Computed values

At the GGA-PBE level, LaTiO3 (space group Pm-3m) (on the lattice of LaCoO3) shows a computed electronic band gap of 0.0 eV. In experiments on unstrained LaTiO3 (phase not stated), the band gap is 0.2 eV (antiferromagnetic insulating state, below 125 K).

According to PBE+U, V4NiSr5O14 (space group P1) has a cell volume per atom of 14 Å³/atom.

According to GGA-PBE, RhRu5 (space group Pmm2) (+1% equibiaxial strain in (001)) has a unit cell dimension a of 2.750 Å, a b lattice parameter of 13.02 Å, a lattice parameter c of 4.691 Å, a ρ_calc of 12.03 g/cc, an average nearest-neighbour interatomic distance of 2.665 Å and a minimum distance from Ru to its nearest neighbors of 2.651 Å.

According to HSE06@PBE, GeSi3 (space group Pmn21) (+1.5% equibiaxial strain in (010)) has a computed electronic band gap of 1.0 eV.

According to GGA-PBE, Ge3Hf3N8 (space group P-6) (remark: without LO-TO splitting) has an ω_max(Γ) of 839 cm-1.

According to GGA-PBE, Al3GaZn2O8 (space group Cm) (+0.75% equibiaxial strain in (001)) has a ΔE vs. the undeformed cell of 0.769 meV per atom and a mean in-plane stress σ∥ (positive = tensile) of 1.767 GPa.

At the HSE level, GeSi11 (space group Pmm2) (uniaxially strained by +3% along [010], zero transverse strain) shows a computed lowest direct band-gap energy E_dir of 0.970 eV.

At the GW (G0W0@PBEsol) level, TiSiO4 (titanium orthosilicate) (space group F-43m) shows a computed electronic band gap of 7.1 eV.

At the MACE-MPA-0+D3(BJ) (machine-learned potential) level, Al2LuYO6 (space group P-3m1) (+1.6% equibiaxial strain in (10-10)) shows a cell volume per atom of 12 Å³/atom.

According to LDA, PbSnNF (space group Amm2) (remark: doubtful; without LO-TO splitting) has an ω_max(Γ) of 579 cm-1.

At the PET-OMat-S (machine-learned potential) level, Sn4Ni7 (space group P-6m2) shows a frequency of the lowest Γ-point optical mode (negative values denote imaginary frequencies) of 50.17 cm-1.

According to GFN1-xTB (tight binding), MoSSe (space group P-6m2) (remark: doubtful: it relaxed to a cell whose proportions differ from the given one's by over 8%) has a Voigt–Reuss–Hill shear modulus of 23.45 GPa, a Young's modulus E in the Hill approximation of 60.62 GPa, an elastic stiffness coefficient c11 of 137.1 GPa, an elastic stiffness coefficient c12 of 35.49 GPa and an elastic stiffness coefficient c13 of 9.47 GPa.

According to RPBE, zinc blende aluminum arsenide (space group F-43m) (+1.6% equibiaxial strain in (110)) has a computed electronic band gap of 1.4 eV. Experimentally, unstrained AlAs (zinc blende, F-43m) has a band gap of 2.1 eV (photoresponse of surface barrier contact).

According to MACE-MPA-0 (machine-learned potential), MoNbTa (space group P3m1) has a cell volume per atom of 17 Å³/atom.

At the GGA-PBE level, IrRh4Fe5 (space group P4/m) shows a ΔHf of 0.0 eV per atom.

According to r²SCAN, InPdLi2 (space group F-43m) (keeping the Li2PdAl lattice) has a density of electronic states g(E) within roughly 0.2 eV on either side of the Fermi level of 0.318 states/eV per atom and an average band velocity magnitude at EF of 10.10 10⁵ m/s.